Calculated properties

DFT (r2SCAN) run on SnSiO4 in P321 finished: unit-cell parameter a = 5.299 Å, lattice constant c = 9.584 Å, theoretical density = 3.004 g/cm^3, average nearest-neighbour interatomic distance = 1.743 Å
DFT (LDA) run on CuO in P4_2/mmc, (001) biaxial strain, ε_∥ = +3%, ε_⊥ = 0 finished: computed bandgap energy = 0.00 eV
GW (G₀W₀@PBE) run on C3Si in P3m1 finished: computed smallest valence-to-conduction band gap at the same k-point = 4.544 eV
PET-OMat-S (machine-learned potential) run on Ba5Bi3 in P6_3/mcm, uniaxially strained by -1% along [1-100] finished: energy relative to the unstrained structure = 0.657 meV atom⁻¹, tension-positive uniaxial stress = -0.436 GPa
rSCAN run on Sn4SSeTe2 in Pm finished: directional harmonic mean hole mass ⟨1/m_h*⟩⁻¹ = 0.183 m_e
WC run on Al7P3As2Sb2 in R3m, under biaxial strain of -4.5% in the (0001) plane finished: cell volume per atom = 22.3 Å³ per atom
DFT (LDA) run on Ni2NCl in P-4m2 finished: second-order elastic constant C44 = -1.15 GPa
GFN1-xTB (tight binding) run on ZrTi4N5 in C2/m, uniaxially strained by -2% along [010] finished: energy relative to the unstrained structure = 3.378 meV atom⁻¹, tension-positive uniaxial stress = -7.060 GPa
DFT-PBE run on CoFe in R-3m finished: theoretical density = 8.309 g/cm^3, average nearest-neighbour interatomic distance = 2.519 Å, unit-cell parameter a = 2.544 Å, lattice constant c = 12.28 Å, shortest interatomic distance involving Co = 2.519 Å; vs expt.: CoFe (wairauite, Pm-3m): density 8.2 g/cm³
DFT-PBE run on AlTaO4 in I41/a finished: heat of formation = -2.84 eV/atom
SevenNet-0+D3(BJ) (machine-learned potential) run on Ga2TeSe in P-6m2, uniaxially strained by +1.6% along [1-100] (remark: without LO-TO splitting) finished: ω_max(Γ) = 277 cm-1
TPSS run on WO3 in P4/nmm finished: computed smallest valence-to-conduction band gap at the same k-point = 0.702 eV; vs expt.: WO3 (P21/c): smallest direct gap 3.5 eV (direct optical gap, photoelectrochemical)
DFT (LDA) run on MgSnN2 in P3m1 finished: computed bandgap energy = 0.00 eV; vs expt.: MgSnN2 (alloy, Fm-3m): band gap 2.3 eV
DFT-PBEsol run on Sc2MgO4 in R3m, at 5 GPa (remark: without LO-TO splitting) finished: ω_max(Γ) = 681 cm-1
PW91 run on Ta2Nb2WC5 in R-3m finished: DOS within ~0.2 eV of E_F = 0.370 states/eV per atom
DFT-PBE run on MnNiZn2Te4 in Pmm2, +1% biaxial strain in the (001) plane (remark: doubtful) finished: largest on-site spin moment = 4.041 μ_B, energy relative to the unstrained structure = 0.680 meV atom⁻¹, average of the two in-plane principal stresses (tension taken as positive) = 0.430 GPa
PET-OMat-S (machine-learned potential) run on KNa2BN2 in I4/mmm finished: bulk modulus B = 43 GPa
PBE+D3(BJ) run on Au5HI4 in I4/mmm (remark: doubtful) finished: lattice constant c = 4.308 Å, average I-site bond length (2 nearest neighbors) = 2.690 Å
SevenNet-l3i5 (machine-learned potential) run on HfZr3O8 in Pmm2 finished: cell volume per atom = 11.6 Å³ per atom
PET-MAD-S 1.6 (machine-learned potential) run on WTi3Si4 in Pmm2, under biaxial strain of -0.5% in the (001) plane finished: cell volume per atom = 14.6 Å³ per atom
rigid-ion Morse (force field) run on Ba2ZrTiO6 in P4mm (remark: doubtful) finished: lowest zone-center optical phonon frequency (negative if imaginary) = 105.3 cm-1
DFT-PBEsol run on wolframite NiWO4 finished: cell volume per atom = 10.4 Å³ per atom; vs expt.: volume 10.65 Å³/atom (diffraction)
GFN1-xTB (tight binding) run on GaAlAs2 in P3m1, under biaxial strain of -1.6% in the (0001) plane finished: lowest zone-center optical phonon frequency (negative if imaginary) = 41.48 cm-1
DFT-PBEsol run on Rh in Fm-3m finished: cell volume per atom = 13.5 Å³ per atom; vs expt.: volume 13.75 Å³/atom (diffraction)
DFT-PBEsol run on Cu2Se in Pn-3m, at 4.5 GPa (remark: doubtful) finished: directional harmonic mean hole mass ⟨1/m_h*⟩⁻¹ = 0.554 m_e; vs expt.: Cu2Se (phase not stated) at ambient pressure: hole mass 0.5 m_e (300 K, approximate)
DFT-PBE run on FeCo2Pt in Cm, +0.75% uniaxial strain along [001] finished: cell volume per atom = 12.6 Å³ per atom
PBE+D3(BJ) run on TiPtTe4 in P2/m finished: cell volume per atom = 25.5 Å³ per atom
GFN1-xTB (tight binding) run on AlB5P6 in Cm, uniaxially strained by -0.8% along [100] finished: effective mass of electrons = 0.47 m_e
DFT-PBEsol run on Co4GaGe3 in R3, under biaxial strain of -2% in the (11-20) plane finished: DOS within ~0.2 eV of E_F = 0.699 states/eV per atom, spin polarization near the Fermi level = -44.62 %, largest on-site spin moment = 0.256 μ_B, average of the two in-plane principal stresses (tension taken as positive) = -6.800 GPa
LDA (VWN) run on CrZrN2 in P4/mmm finished: DOS within ~0.2 eV of E_F = 0.387 states/eV per atom, mean carrier speed at the Fermi energy = 5.344 10⁵ m/s, spin polarization near the Fermi level = 21.80 %, largest on-site spin moment = 2.542 μ_B
r²SCAN+rVV10 run on ScPbPBr2 in P-6m2 finished: cell volume per atom = 36.5 Å³ per atom
DFT-PBE run on TiSi3O8 in P3, at 1.5 GPa finished: directional harmonic mean hole mass ⟨1/m_h*⟩⁻¹ = 1.890 m_e